## LiCl (lithium chloride) (space group No. 216)
r²SCAN+D4 results
volume: 20.2 Å^3/atom
expt.: LiCl (Fm-3m): volume 17.00 Å³/atom (diffraction)

## cubic VFeSb, in the NbFeSb lattice
PET-OMat-S (machine-learned potential) results
remark: without LO-TO splitting
highest Γ-point phonon frequency: 231 1/cm

## SnGeBi4Te8, nanosheet, uniaxial strain of +1.5% in the sheet plane, transverse to the shortest primitive vector
HSE06@PBE results
valence band maximum below the vacuum level: 5.21 eV

## Ru2Co3Al5 intermetallic (space group No. 187)
PBE results
electronic DOS in a window of about ±0.2 eV centered on the Fermi energy: 0.844 states/eV per atom
spin polarisation of the electronic states near the Fermi level: -13.05 %
highest spin moment of any atom: 1.014 Bohr magnetons

## TaNb2N3 (space group Cm)
PBE results
Debye temperature from elastic constants: 711.7 K

## PbCuH4 (space group P4/mmm)
MACE-MPA-0 (machine-learned potential) results
remark: doubtful: it relaxed to a cell whose proportions differ from the given one's by over 8%
elastic modulus C11: 44.59 GPa
elastic modulus C12: 41.41 GPa
elastic modulus C13: 18.37 GPa
elastic modulus C33: 57.43 GPa
elastic modulus C44: -8.40 GPa

## Li2AgAuPd2O4 (space group No. 25), (100) biaxial strain, ε = +2%
PET-OMat-S (machine-learned potential) results
strain energy Es: 3.921 meV atom⁻¹
mean biaxial stress (tension positive): 2.383 GPa

## hafnium tantalum niobium oxide (HfTa2NbO8) (space group No. 44)
MACE-MPA-0 (machine-learned potential) results
formation energy per atom: -2.94 eV per atom

## Hf3TiO8 (space group P4/mmm)
rev-vdW-DF2 results
calculated minimum direct energy gap: 1.406 eV

## TaW2Nb2 intermetallic (space group No. 139)
PBE results
volumetric mass density: 14.16 g/cm³
⟨dNN⟩: 2.795 angstrom
lattice parameter a: 3.250 angstrom
lattice constant c: 16.30 angstrom
average nearest-neighbor distance at the 8-coordinate Nb site: 2.832 angstrom

## zinc blende mercury selenide (space group No. 216), (001)-plane biaxial strain: +4.5%, cell clamped out of plane
PBEsol results
minimum optical phonon frequency ω_min at the Γ point (imaginary modes negative): 95.91 1/cm

## SrHfO3 (strontium hafnate) (space group No. 221), in the SrMoO3 lattice
PBEsol results
⟨dNN⟩: 2.137 angstrom
average nearest-neighbor distance at the 6-coordinate Hf site: 1.974 angstrom

## ruthenium cobalt silicide (RuCoSi4) (space group No. 166), under an applied pressure of 20 GPa
WC results
electronic DOS in a window of about ±0.2 eV centered on the Fermi energy: 0.321 states/eV per atom

## lithium rhodium hydride (Li4RhH4) (space group No. 87)
PBEsol results
lattice parameter a: 6.255 angstrom
volumetric mass density: 2.808 g/cm³
⟨dNN⟩: 1.812 angstrom
expt.: a = 6.338, c = 4.113 Å (tetragonal, single crystal, single-crystal X-ray diffraction), density 2.707 g/cm³ (tetragonal, single crystal, single-crystal X-ray diffraction)

## Pt4Pd intermetallic (space group No. 166), (0001) biaxial strain, ε = -0.8%
SCAN results
electronic DOS in a window of about ±0.2 eV centered on the Fermi energy: 1.681 states/eV per atom

## WSSe (space group No. 164)
PBE+D3(BJ) results
calculated minimum direct energy gap: 1.714 eV
expt.: WSSe (alloy, P63/mmc): optical gap 1.77 eV (1 layer, micro-photoluminescence peak)

## sodium ytterbium sulfide (NaYbS2) (space group No. 166), uniaxially strained by -2% along [0001]
HSE06 results
remark: 4f levels left out
calculated minimum direct energy gap: 4.297 eV

## NdNiAl4 intermetallic (space group No. 63)
PBE results
volume: 18.0 Å^3/atom

## C15 KBi2
revPBE+D3(BJ) results
remark: doubtful: it includes the strain energy of another functional's geometry
formation energy per atom: -0.28 eV per atom

## niobium chromium nitride (Nb4CrN5) (space group No. 12)
PET-OMat-S (machine-learned potential) results
volume: 10.6 Å^3/atom

## yttrium indium nitride (Y3InN4) (space group No. 139)
MACE-MPA-0 (machine-learned potential) results
minimum optical phonon frequency ω_min at the Γ point (imaginary modes negative): 108.6 1/cm

## InGaPAs (space group No. 115), (110)-plane biaxial strain: -3.6%, cell clamped out of plane
PBE results
minimum optical phonon frequency ω_min at the Γ point (imaginary modes negative): 45.58 1/cm

## Ni4SiGe3 (space group No. 6), applied [001]–[010] shear of +3.6%
PBEsol results
electronic DOS in a window of about ±0.2 eV centered on the Fermi energy: 0.285 states/eV per atom
strain energy Es: 4.706 meV atom⁻¹
shear component of the stress tensor: 3.249 GPa

## gadolinium cadmium silicide (Gd2Cd6Si3) (space group No. 189)
PBE+U results
formation energy per atom: -0.16 eV per atom